First-principles data

Crystal; Symmetry; Case; Theory; Remark; Result; observed
Co3Ni2; P4/mmm; -; DFT-PBEsol; -; "a-axis length 2.433 Å; unit-cell edge length c 17.57 Å; ρ_calc 9.387 g/cc; nearest-neighbor distance averaged over all atoms 2.433 Å; minimum distance from Co to its nearest neighbors 2.433 Å; longest Co bond length in the first coordination shell 2.470 Å"; -
O1-NiO2; P-3m1; started as P-3m1; r2SCAN+rVV10; -; "a-axis length 2.779 Å; unit-cell edge length c 4.299 Å; ρ_calc 5.236 g/cc; nearest-neighbor distance averaged over all atoms 1.861 Å; shortest interatomic distance involving Ni 1.861 Å"; -
UFeS3; Cmcm; +0.8% uniaxial strain along [001]; DFT-PBEsol; -; "a-axis length 3.624 Å; cell parameter along the b axis 10.29 Å; unit-cell edge length c 8.501 Å; ρ_calc 8.172 g/cc; nearest-neighbor distance averaged over all atoms 2.368 Å; minimum distance from Fe to its nearest neighbors 2.266 Å"; -
Ba4CuAuAs2; P4/mmm; -; hybrid DFT (HSE06); -; "a-axis length 5.630 Å; unit-cell edge length c 7.973 Å; ρ_calc 6.305 g/cc; nearest-neighbor distance averaged over all atoms 3.449 Å"; -
In3AlAs2Sb2; P3m1; -; DFT (r2SCAN); -; "a-axis length 4.390 Å; unit-cell edge length c 14.52 Å; ρ_calc 5.242 g/cc; nearest-neighbor distance averaged over all atoms 2.648 Å"; -
manganese nickel molybdenum oxide Mn2NiMoO6; R3; at 4 gigapascals; DFT (r2SCAN); doubtful; "a-axis length 5.013 Å; unit-cell edge length c 13.95 Å; ρ_calc 5.917 g/cc; nearest-neighbor distance averaged over all atoms 1.952 Å; minimum distance from O to its nearest neighbors 1.902 Å; longest O bond length in the first coordination shell 2.168 Å"; -
tantalum tungsten molybdenum sulfide TaWMoS6; Cm; +2% equibiaxial strain in (001); r2SCAN+D3(BJ); -; "a-axis length 12.48 Å; cell parameter along the b axis 3.295 Å; unit-cell edge length c 9.611 Å; ρ_calc 6.388 g/cc; nearest-neighbor distance averaged over all atoms 2.414 Å; minimum distance from Ta to its nearest neighbors 2.449 Å"; -
lithium sulfide LiS; P6_3/mmc; -; DFT (r2SCAN); -; "a-axis length 3.960 Å; unit-cell edge length c 9.580 Å; ρ_calc 1.991 g/cc; nearest-neighbor distance averaged over all atoms 2.360 Å; shortest interatomic distance involving Li 2.524 Å"; -
PbH4O2Br2; C2/m; -; DFT-PBEsol; doubtful; "a-axis length 9.751 Å; cell parameter along the b axis 9.450 Å"; -
CsPdO6Br; P312; -; hybrid DFT (HSE06); -; "a-axis length 4.981 Å; unit-cell edge length c 6.837 Å; ρ_calc 4.693 g/cc; nearest-neighbor distance averaged over all atoms 1.945 Å; minimum distance from Pd to its nearest neighbors 1.978 Å; longest Pd bond length in the first coordination shell 1.978 Å"; -
cesium selenide CsSe3; P-1; +2.4% [001] uniaxial strain; DFT (r2SCAN); -; "a-axis length 4.785 Å; cell parameter along the b axis 9.921 Å; unit-cell edge length c 12.41 Å; ρ_calc 4.201 g/cc; nearest-neighbor distance averaged over all atoms 2.688 Å; minimum distance from Se to its nearest neighbors 2.326 Å"; -
AmOBr; -; 2D form; DFT-PBEsol; -; "a-axis length 3.859 Å; nearest-neighbor distance averaged over all atoms 2.577 Å; out-of-plane distance between the outermost atoms 5.645 Å; minimum distance from O to its nearest neighbors 2.282 Å; longest O bond length in the first coordination shell 2.282 Å"; -
KFeO6I; P312; at 5 gigapascals; hybrid DFT (HSE06); -; "a-axis length 4.950 Å; unit-cell edge length c 5.675 Å; ρ_calc 4.382 g/cc; nearest-neighbor distance averaged over all atoms 1.946 Å"; -
calcium magnesium arsenide CaMg5As4; P-3m1; -; DFT (r2SCAN); -; "a-axis length 4.301 Å; unit-cell edge length c 13.85 Å; ρ_calc 3.452 g/cc; nearest-neighbor distance averaged over all atoms 2.694 Å"; -
Al2OTeCl2; Pmmn; at 1 gigapascals; r2SCAN+rVV10; -; "a-axis length 3.236 Å; cell parameter along the b axis 5.315 Å; unit-cell edge length c 13.58 Å; ρ_calc 3.819 g/cc; nearest-neighbor distance averaged over all atoms 2.241 Å; average Al-site bond length (2 nearest neighbors) 2.087 Å"; -
Bi2Se2Te; R3m; +2% equibiaxial strain in (0001); HSE06+D3; -; "a-axis length 4.294 Å; unit-cell edge length c 29.40 Å; ρ_calc 7.466 g/cc; nearest-neighbor distance averaged over all atoms 2.978 Å; minimum distance from Se to its nearest neighbors 2.881 Å; longest Se bond length in the first coordination shell 3.112 Å"; unstrained Bi2Se2Te (skippenite, R-3m): density 7.94 g/cm³ (calculated from X-ray cell)
Cu3Au-type VIr3; -; at 2 gigapascals; DFT (r2SCAN); -; "a-axis length 3.802 Å; ρ_calc 18.96 g/cc; nearest-neighbor distance averaged over all atoms 2.689 Å; average V-site bond length (12 nearest neighbors) 2.689 Å"; VIr3 (Pm-3m) at ambient pressure: a = 3.81 Å (diffraction)
cadmium bismuth sulfide CdBi2S4; R-3m; -; HSE06+D3; -; "a-axis length 3.977 Å; unit-cell edge length c 37.55 Å; ρ_calc 6.380 g/cc; nearest-neighbor distance averaged over all atoms 2.712 Å; minimum distance from S to its nearest neighbors 2.698 Å; longest S bond length in the first coordination shell 2.968 Å"; -
W4Se5S3; Cm; -1.5% [010] uniaxial strain; r2SCAN+D3(BJ); -; "a-axis length 26.39 Å; cell parameter along the b axis 3.201 Å; unit-cell edge length c 5.636 Å; ρ_calc 8.739 g/cc; nearest-neighbor distance averaged over all atoms 2.451 Å; minimum distance from S to its nearest neighbors 2.400 Å"; -
niobium vanadium nitride NbVN2; Imm2; -; DFT (r2SCAN); -; "a-axis length 2.865 Å; cell parameter along the b axis 5.526 Å; unit-cell edge length c 4.936 Å; ρ_calc 7.303 g/cc; nearest-neighbor distance averaged over all atoms 2.131 Å"; -
gallium aluminum oxide GaAlO3; P2/m; -; DFT-PBEsol; -; "a-axis length 4.727 Å; cell parameter along the b axis 3.060 Å; unit-cell edge length c 9.881 Å; ρ_calc 3.362 g/cc; nearest-neighbor distance averaged over all atoms 1.750 Å; β (conventional cell) 90.56 °"; -
chromium aluminum boride Cr3Al2B2; Cmmm; -; DFT-PBEsol; not the ground state; "a-axis length 2.909 Å; cell parameter along the b axis 17.21 Å; unit-cell edge length c 2.912 Å; ρ_calc 5.277 g/cc; nearest-neighbor distance averaged over all atoms 2.132 Å"; -
Nb4AlC3; P63/mmc; -; DFT (r2SCAN); -; "a-axis length 3.141 Å; unit-cell edge length c 24.26 Å; ρ_calc 6.961 g/cc; nearest-neighbor distance averaged over all atoms 2.282 Å"; a = 3.13, c = 24.121 Å (powder, X-ray diffraction), density 7.06 g/cm³ (theoretical density from lattice parameters)
barium chromium niobium oxide Ba2CrNbO6; Fm-3m; -1.6% [111] uniaxial strain; DFT-PBEsol; not the ground state; "a-axis length 7.966 Å; ρ_calc 6.776 g/cc; nearest-neighbor distance averaged over all atoms 2.151 Å; minimum distance from Ba to its nearest neighbors 2.794 Å; longest Ba bond length in the first coordination shell 2.835 Å; mean lateral strain ε_lat 0.400 %"; unstrained Ba2CrNbO6 (Fm-3m): a = 8.055 Å (powder, Rietveld refinement)
tungsten titanium oxide WTi3O8; Immm; -2.4% equibiaxial strain in (001); DFT (r2SCAN); -; "a-axis length 5.806 Å; cell parameter along the b axis 6.380 Å; unit-cell edge length c 6.706 Å; ρ_calc 6.089 g/cc; nearest-neighbor distance averaged over all atoms 1.936 Å; minimum distance from W to its nearest neighbors 1.927 Å"; -
BSe; R-3m; -; HSE06+D3; -; "a-axis length 3.234 Å; unit-cell edge length c 21.72 Å; ρ_calc 4.547 g/cc; nearest-neighbor distance averaged over all atoms 1.881 Å; minimum distance from Se to its nearest neighbors 2.078 Å; longest Se bond length in the first coordination shell 2.078 Å"; -
Rh-Co compound RhCo7; P-6m2; -; DFT (r2SCAN); -; "a-axis length 5.041 Å; unit-cell edge length c 4.060 Å; ρ_calc 9.580 g/cc; nearest-neighbor distance averaged over all atoms 2.479 Å; minimum distance from Rh to its nearest neighbors 2.520 Å; longest Rh bond length in the first coordination shell 2.521 Å"; -
Ti7Bi; I4/mmm; -; DFT (r2SCAN); -; "a-axis length 4.076 Å; unit-cell edge length c 17.48 Å; ρ_calc 6.221 g/cc; nearest-neighbor distance averaged over all atoms 2.868 Å; minimum distance from Bi to its nearest neighbors 2.882 Å; longest Bi bond length in the first coordination shell 3.088 Å"; -
WNb2Ge2Si4; C2/m; +3% [001] uniaxial strain; DFT (r2SCAN); -; "a-axis length 12.93 Å; cell parameter along the b axis 3.269 Å; unit-cell edge length c 8.392 Å; ρ_calc 7.710 g/cc; nearest-neighbor distance averaged over all atoms 2.661 Å; minimum distance from W to its nearest neighbors 2.663 Å"; -
Co4NiCu3; R-3m; -; DFT-PBEsol; -; "a-axis length 4.951 Å; unit-cell edge length c 12.13 Å; ρ_calc 9.383 g/cc; nearest-neighbor distance averaged over all atoms 2.475 Å; minimum distance from Co to its nearest neighbors 2.475 Å; longest Co bond length in the first coordination shell 2.476 Å"; -
C2H6Zn; P21/c; at 8 GPa; HSE06+D3; -; "a-axis length 3.438 Å; cell parameter along the b axis 6.260 Å; unit-cell edge length c 6.543 Å; ρ_calc 2.549 g/cc; nearest-neighbor distance averaged over all atoms 1.179 Å; minimum distance from C to its nearest neighbors 1.085 Å"; C2H6Zn (P21/c): a = 7.457 Å (single crystal, 150 K, single-crystal X-ray diffraction, on the paper's own axes)
Hf2Zr5C3N4; R3m; -; DFT (r2SCAN); -; "a-axis length 3.269 Å; unit-cell edge length c 56.06 Å; ρ_calc 8.693 g/cc; nearest-neighbor distance averaged over all atoms 2.291 Å; minimum distance from Zr to its nearest neighbors 2.283 Å; longest Zr bond length in the first coordination shell 2.365 Å"; -